First-principles data

When the substitutional Al-S pair (both on Cu sites) in Cu (space group Fm-3m) (108-site supercell, pair separation 4.42 Å, lattice-site separation 4.37 Å, 2 common host neighbors) is calculated with PBEsol on rescaled r²SCAN geometries (remark: the same calculation in r2SCAN missed its lab check on indium's pairs in Cu and Ag), the pair binding energy (positive when binding is favorable) is -0.007 eV.
When a Sn interstitial (Sn_i) in A-type La2O3 (at the global minimum of its migration energy profile) is calculated with r2SCAN meta-GGA (remark: a rival form or path lies close; not checked against measurements), the trace of the relaxation volume tensor for q = +4, EF at the VBM is 36.0 Å^3 and the relaxation volume in charge state +4 with the Fermi level at the conduction band minimum is 37.2 Å^3.
When an O vacancy near the interface of SiO2 on 4H-SiC, polar (0001)/(000-1) faces (0.4 Å into the amorphous SiO2 from interface 2, the C face, (000-1), of 4H-SiC against SiO2, total charge 0, reaction: Si-C + H2O → Si-OH + H-C) is calculated with HISS (remark: one path at one site in one model; not checked against measurements), the activation barrier in the forward direction is 0.19 eV, the Ea,rev is 3.18 eV and the reaction energy, ΔE is -2.99 eV.
When the reaction SiMe3(NEt2) → C7H18NSi* + H* (by C-H scission, with the H going to the surface's N; SiMe3(NEt2) = (diethylamino)trimethylsilane) on clean TiN(100) surface (10 Pa gas pressure, 1.16 nm² cell) is calculated with transition-state theory on rev-vdW-DF2//r²SCAN+rVV10 (remark: this method missed its lab check on sticking probabilities; the product can fall back, so it assumes a further step that takes 1 s; with estimated vibrations), the log10 of the site-normalised net rate (s⁻¹) at 150 °C, parallel reactions not considered is -17.2, the log10 of the site-normalised net rate (s⁻¹) at 250 °C, parallel reactions not considered is -16.7, the log10 of the site-normalised net rate (s⁻¹) at 350 °C, parallel reactions not considered is -16.3 and the log10 of the site-normalised net rate (s⁻¹) at 450 °C, parallel reactions not considered is -16.1.
We ran GGA-PBEsol on monoclinic Hf0.5Zr0.5O2 (P21/c) alloyed with Ti at 6.25% of the metal sites (epitaxial constraint: polar phase (111), biaxial strain 0%, orientation of lowest energy for this phase, 1 SQS, Hf15Zr15Ti2O64) (remark: not checked against measurements; the monoclinic phase is strongly distorted) and found that its relative energy with respect to the ferroelectric Pca2_1 film is 21.7 meV per formula unit.
We ran HSE06-D3(BJ)//r²SCAN+rVV10 on the reaction Hf(OCH3)2* + CH3OH(g) → Hf(OCH3)3* + H* (on O) at a top Hf atom (originally bonded to 5 O) on amorphous HfO2 at zero adsorbate coverage (lateral cell area of 1.19 nm²) (remark: not checked against measurements; a state may be metastable; one patch of a glass that a learned potential made) and found that its reaction energy ΔE for taking up the ligand is -0.82 eV.
We ran PBEsol on r²SCAN geometries on an interstitial Be impurity in hydrogenated silicon carbonitride dielectric (amorphous SiCN:H, [H] = 39 at.%) (average of the lowest-energy sites of the cells) (remark: not checked against measurements; the glass is a bond-switching model) and found that its (+2/0) thermodynamic transition level above the valence band edge is 0.93 eV.
We ran r²SCAN on r²SCAN+rVV10 geometries on a vacuum-separated Hf0.5Zr0.5O2 (011) slab containing 3 cation planes and constructed from the nonpolar orthorhombic structure (space group Pbcn) (hkl relative to a 4.9 Å × 5.7 Å × 5.2 Å cell, alternating Hf and Zr cation planes, unpassivated) (remark: not checked against measurements) and found that its total energy of the corresponding bulk phase relative to the bulk m-phase (P21/c) is 107.4 meV per cation.
We ran scalar-relativistic r²SCAN on an isolated pair of neutral Ne and Te atoms (lowest electronic state found, relative to the separate atoms) (remark: not checked against measurements) and found that its two-body interaction energy at 3 Å separation is 0.056 eV and its two-body interaction energy at 3.25 Å separation is 0.013 eV.
When a free-standing (110) film of 10 cation layers cut from zinc blende (F-43m) AlN (orientation given in the axes of a 4.4 × 4.4 × 4.4 Å cell, both faces clean) is calculated with HSE06 on r²SCAN+rVV10 geometries (remark: not checked against measurements; the k-mesh can miss a band edge), the Eea relative to the bulk conduction-band edge (mean of both sides) is 2.33 eV.
We ran GGA-PBEsol on wurtzite-type AlN containing Hf at 12.5% of cation sites and charge-balancing cation vacancies at 4.17% of cation sites (zero stress, one Al40Hf6N48 special quasirandom structure (SQS)) (remark: not checked against measurements) and found that its unit-cell dimension a is 3.189 Å and its unit-cell dimension along the c axis is 4.953 Å.
We ran PBE0-D3(BJ)/SMD//B3LYP-D4 on the aqueous cleavage of the Si-O bond of Si(C3H7)(OH)2-OSiH3 (a cluster model of a low-k film or a silane's monolayer) by HF (3 additional explicit water molecules, 1 M etchant, associative mechanism) (remark: this method missed its lab check) and found that its Gibbs free energy of association of the separated reactants into the reactant complex at 25 °C is 15.1 kJ/mol, its G(TS1) − G(separated reactants) for Si–F bond formation with H transfer at 25 °C is 67.2 kJ/mol, its free energy of intermediate 1 (adduct) at 25 °C with respect to the separated reactants is 60.7 kJ/mol, its ΔG of the second intermediate vs. separated reactants (adduct, 25 °C) is 51.3 kJ/mol and its free energy of the product complex with respect to the isolated reactants at 25 °C is 8.2 kJ/mol.
We ran HSE06 on r²SCAN geometries on the nearest metal to an H on metal at interstitial H (charge -1) in In-Ga-Zn oxide (amorphous, 1:2:1 metal atomic ratio) (remark: such values missed their lab check; a learned potential made the glass; most sites include a lasting rearrangement of the glass; most sites probably have a lower form) and found that its highest gallium-71 quadrupolar coupling magnitude C_Q across 5 sites where the atom is gallium is 27.7 MHz and its 1σ scatter in the magnitude of C_Q(⁷¹Ga) over 5 sites occupied by Ga is 7.1 MHz.
When the aqueous cleavage of the B-O bond of [B(OH)3-OH]⁻ by H2O2 (keeping its O-O bond) (1 M etchant, +3 explicit H2O, dissociative route) is calculated with DLPNO-CCSD(T)/CBS//B3LYP-D4 plus ωB97M-V/SMD solvation (remark: this method missed its lab check), the Gibbs energy of activation at 25 °C taken as the largest increase from the reactants or any preceding minimum is 55.0 kJ/mol and the base-10 logarithm of the per-bond Eyring rate in s⁻¹ at 25 °C and an etchant concentration of 1 mol L⁻¹ is 3.2.
When the gas-phase reaction TeH(NEt2) → TeH + NEt2 is calculated with a collision-limit estimate on ωB97M-V//PBE0-D3(BJ) (remark: not checked against measurements; spin-orbit coupling is treated only roughly), the maximum possible log10 k∞ at 200 °C, k∞ in s⁻¹ is 0.6, the maximum possible log10 k∞ at 300 °C, k∞ in s⁻¹ is 3.6 and the maximum possible log10 k∞ at 400 °C, k∞ in s⁻¹ is 5.6.
When an O atom (bonded to 1 In and 2 Zn; 2.81 Å from the defect) at an O vacancy holding two H (charge +2; as one H on metal and a hydroxyl; the missing O was bonded to 3 In; nearest metals In at 2.0 Å, In at 2.3 Å, In at 2.6 Å, In at 2.9 Å and In at 3.3 Å) in amorphous In-Ga-Zn oxide (In:Ga:Zn = 5:1:6) is calculated with LAK on r²SCAN geometries (remark: such values missed their lab check; a learned potential made the glass; the sign means little, as η is near 1), the ¹⁷O C_Q is -2.93 MHz.
When α-MoB is calculated with rev-vdW-DF2, the V/N is 10 Å3/atom. In experiments on it, the volume is 10.23 Å³/atom (diffraction).
When the fifth transition state in the aqueous cleavage of the Si-H bond of Si(SiH3)(NH2)(OH)-H (a cluster model of silicon with nitrogen) by F⁻ (3 further explicit waters, etchant at 1 mol/L, associative path; at this point: H transfer) is calculated with ωB97M-V/SMD//B3LYP-D4, the central Si atomic charge (IAO) is 1.54 e and the IAO charge on the leaving H is -0.51 e.
When tetragonal ZrO2 (P42/nmc) with Ce on 6.25% of cation sites in a layer-by-layer filling of adjacent cation planes normal to the polar phase's c axis (no external stress, supercell composition Zr30Ce2O64) is calculated with HSE06 on r²SCAN+rVV10 geometries (remark: not checked against measurements), the computed VBM–CBM gap (counting any defect levels) is 4.2 eV.
We ran ωB97M-V//r²SCAN+rVV10 on the reaction Hf* + PMe3(g) → Hf(PMe3)* at the added Hf atom (originally bonded to 6 F) on HfF4(100) with one added HfF4 unit (1.52 nm² cell) (remark: not checked against measurements) and found that its reaction energy ΔE for taking up the ligand is -1.49 eV.
We ran HSE06 on r²SCAN+rVV10 geometries on lutetium-doped Al0.83Sc0.17N, rocksalt phase, doping level 2.08% of cation sites (zero stress, one Al39Sc8LuN48 special quasirandom structure (SQS)) (remark: not checked against measurements) and found that its ΔEv relative to wurtzite (anion alignment) is 1.25 eV and its ΔCBM vs. wurtzite, anion alignment is -0.68 eV.
We ran ωB97M-V/C-PCM//B3LYP-D4 on the breaking of the silicon-silicon bond in SiH(SiH3)(OH)-SiH3 (a molecular model of silicon) by the F⁻ ion in water (3 additional explicit water molecules, 1 M etchant, associative mechanism) (remark: this method missed its lab check) and found that its Gibbs free energy of association of the separated reactants into the reactant complex at 25 °C is 21.7 kJ/mol, its activation free energy from the separated reactants to the first transition state (Si–F bond formation) at 25 °C is 36.9 kJ/mol, its free energy of intermediate 1 (adduct) at 25 °C with respect to the separated reactants is 26.0 kJ/mol, its free energy of intermediate 2, with the bond cleaved and a new group on the centre, relative to the isolated reactants at 25 °C is 40.1 kJ/mol and its free energy of the product complex with respect to the isolated reactants at 25 °C is -66.5 kJ/mol.
When the aqueous half-reaction [RuF2(H2O)4]²⁺ + e⁻ ⇌ [RuF2(H2O)4]⁺ is calculated with ωB97M-V/SMD//B3LYP-D4 with 12 explicit outer waters (remark: the method's mean absolute error on like measurements is 0.19 V; a structure keeps a stray imaginary mode), the standard reduction potential vs. SHE is 1.48 V.
We ran HSE06 hybrid DFT on an AsGaIn≡As• centre near the interface of Al2O3 on As-terminated In0.5Ga0.5As(001) (1.4 Å into the In0.5Ga0.5As from interface 2, the lower As-terminated (001) face of In0.5Ga0.5As against Al2O3, total charge 0, reaction: As• + NH3 → As-NH2 + H) (remark: one path at one site in one model; the bonds that change differ from those named; the released atom ends up bonded, not free; the products have a lower arrangement; not checked against measurements) and found that its EFS relative to neutral DB + NH3(g) is -0.28 eV.